First-principles data

| crystal | space group | case | experimental value | method | remark | ionization potential [eV] |
|---|---|---|---|---|---|---|
| Pb4SnTe5 | Immm | (100) surface, 4.5 Å film | - | HSE06 | - | 4.87 |
| CdZn4S4Se | I-4m2 | (100) surface, 3.9 Å film | - | HISS | - | 6.88 |
| La2OSe2(1 0 0) | Cmc21 | 4.2 Å thick | - | LDA | - | 5.96 |
| BaFeTeO6 | P312 | (11-20) surface, 5.1 Å film | - | HSE06 | - | 8.01 |
| LuSbI6 | C2 | sheet, 3 layers | - | HSE06+D3 | - | 6.64 |
| Mo5S7SeTe2 | Cm | isolated sheet, thickness of 2 layers | - | HISS | doubtful | 5.91 |
| ZrS2(1 0 0) | P21/m | 9.6 Å thick | ZrS2 (P-3m1): ionisation energy 6.9 eV (single crystal, (001) face, photoemission threshold) | HISS | - | 6.98 |
| Al3AsSb2(10-10) | P63mc | 3.7 Å thick | - | r2SCAN | - | 5.38 |
| Mg2SnSiAs4 | I-4 | (100) surface, 12.0 Å film | - | HSE06 | - | 5.16 |
| Ca2Ni3O8(1 1 0) | C2/m | 10.0 Å thick | - | BEEF-vdW | - | 5.44 |
| Zr3S2Se4 | - | neutral Zr vacancy (next to 4 S and 2 Se) in a sheet, 27-atom cell | - | PBEsol | doubtful | 6.08 |
| Mg2TaN3(1 1 0) | C2/c | 5.0 Å thick | - | BLYP | - | 4.26 |
| Cs2NiCl5(1 0 0) | I4mm | 18.0 Å thick | - | PBEsol | - | 6.13 |
| RhClI2 | C2/m | isolated sheet, thickness of 2 layers | - | r²SCAN+D3(BJ) | - | 5.90 |
| GaAlSe3 | Cmc21 | sheet, 3 layers | - | LDA | - | 6.17 |
| In2Al2P3As(11-20) | P3m1 | 6.1 Å thick | - | HSE06 | - | 5.99 |
| inverse perovskite Sr3GeO(1 0 0) | Pnma | 3.5 Å thick | - | HSE06 | - | 2.68 |
| TiS3 | - | neutral Ti-on-S antisite (4-fold site) in a sheet, 32-atom cell | - | HSE06 | doubtful | 6.48 |
| HfZrSe2Te2 | Pm | isolated sheet, thickness of 4 layers | - | MVS | - | 5.36 |
| InSbTe4(0 1 0) | C2/m | 4.3 Å thick | - | HSE06 | doubtful: this k-mesh is coarse for a metal | 4.49 |
| CoAsO4 | C2/m | isolated sheet, thickness of 2 layers | - | rVV10 | - | 7.36 |
| Mg2SeI2 | - | neutral vacant Se site (Va_Se) in a sheet, supercell of 35 atoms | - | PBEsol | - | 4.79 |
| Zn6Se5Te(10-10) | P31m | 6.0 Å thick | - | r2SCAN | - | 6.02 |
| Hf3TiS2Se6 | C2 | sheet, 1 layer | - | LDA | - | 5.74 |